Simulation summary

* cubic Ti3AlN4 in P-43m, cubic, neutral Vac(N) defect, 32 atoms per supercell, pure elements as reference: PBEsol formation energy E_f 3.79 eV
* tetragonal Al2AsPO8 in I-4, tetragonal: PBE calculated energy band gap 4.52 eV
* GeSb2Se2Te2 in R3m, sheet, 2 layers: SCAN (remark: doubtful) electron affinity (EA) 5.71 eV
* hcp elemental cadmium, Al(Cd) defect, 1 of 36 replaced: r2SCAN (remark: doubtful: it includes the strain energy of another functional's geometry) substitution energy 0.57 eV
* trigonal MgF2 (magnesium difluoride) in P3_121, trigonal: r2SCAN a 5.865 Å, c lattice constant 6.471 Å
* rock-salt yttrium(III) nitride, (001)-oriented surface, 9.7 Å thin film: RPBE calculated smallest direct gap 0.273 eV [observed: bulk YN (Fm-3m): smallest direct gap = 1.45 eV (powder, optical absorption edge)]
* rhombohedral Pd4Al3Ge in R3, rhombohedral, Ga(Ge) defect, 1 of 4 replaced: MACE-MPA-0 (machine-learned potential) substitution energy -0.57 eV
* monoclinic Si2CGe in Cm, monoclinic, Bi(Ge) defect (site 3 of 4), 1 of 8 replaced: PBE density of states within about 0.4 eV of the Fermi energy 0.159 states/eV per atom
* rhombohedral ordered Ga0.125Al0.875P in R3m, rhombohedral, neutral Vac(P) defect (site 8 of 8), 48-atom supercell: PBEsol (remark: doubtful: the moment doesn't fit the electron count, so bands are partly filled on this k-mesh) net spin magnetisation per cell 0.876 Bohr magnetons, largest atomic spin magnetic moment 0.055 Bohr magnetons
* SnGe7Se5S3 in Pm: LDA m_e* 0.24 mₑ
* HfZrTiN3 in P3m1, V substituting for Zr, 1 in 4: PBEsol a 3.115 Å, c lattice constant 7.582 Å, ⟨d_NN⟩ (dopant site, 6-fold coordination) 2.196 Å, atomic volume change ΔΩ/Ω_0 -2.106 %
* fluorite ceric oxide: LDA (VWN)+SOC calculated energy band gap 1.76 eV [observed: band gap = 3.2 eV (cubic)]
* InSb (indium monoantimonide), (110)-oriented surface, 9.4 Å thin film: PBE E_surf 0.35 J m⁻²
* orthorhombic GeSc2Se2Te2 in Imm2, orthorhombic, (100)-oriented surface, 8.4 Å thin film: PBEsol mean NN distance 2.656 Å, film thickness measured between the outermost atomic centers 6.791 Å, closest atom–atom distance 2.525 Å
* Zn2TeSe in P-4m2: PET-OMAD-S+D3(BJ) (machine-learned potential) excess enthalpy over a mechanical mixture of F-43m ZnSe and F-43m ZnTe 21.58 meV/atom
* trigonal ordered PtS0.5SeTe0.5 in P3m1, trigonal, P(S) defect, 1 of 4 replaced: PBE+D3(BJ) density of states within about 0.4 eV of the Fermi energy 0.278 states/eV per atom
* trigonal Ga3Al3As5N in P31m, trigonal: PBEsol average volume per atom 20.1 Å³/atom
* ferroelectric orthorhombic hafnium(IV) oxide, (100)-oriented surface, 7.9 Å thin film: PW91 (remark: doubtful: the cells may differ in a second way, such as a distortion that only some of them made, so their differences needn't come from the stated change) E_surf 1.29 J m⁻²
* diamond (carbon), (111)-oriented surface, H-passivated thin film, t = 10.3 Å: PBE (remark: doubtful) calculated energy band gap 3.60 eV [observed: bulk C (diamond, Fd-3m): band gap = 5.4 eV (0 K)]
* monoclinic PdTa2S2Se4 in Cm, monoclinic, two-dimensional (2D) nanosheet, 2L: PBEsol (remark: doubtful) E_vac − E_F 5.51 eV
* monoclinic Sc3YAl2N6 in Cm, monoclinic, C(N) defect (site 6 of 6), 16.7% C-doped: r2SCAN net spin magnetisation per cell 1 Bohr magnetons, largest atomic spin magnetic moment 0.338 Bohr magnetons
* rhombohedral InAlS3 in R3c, rhombohedral: SevenNet-0 (machine-learned potential) Hill shear modulus 30.38 GPa, modulus of elasticity (Hill average) 80.43 GPa, C11 128.5 GPa, C12 68.74 GPa, C13 46.32 GPa, C33 111.0 GPa
* monoclinic RbAlHf2S5O in Cm, monoclinic, neutral Vac(S) defect (next to 1 Al), 30 atoms per supercell, pure elements as reference: PBE formation energy E_f 3.07 eV
* tetragonal ordered In0.25Ga0.25Al0.5N in I-4, tetragonal: PBE a 4.606 Å, c lattice constant 9.129 Å, ρ 5.050 g/cm³, mean NN distance 1.950 Å, closest atom–atom distance 1.906 Å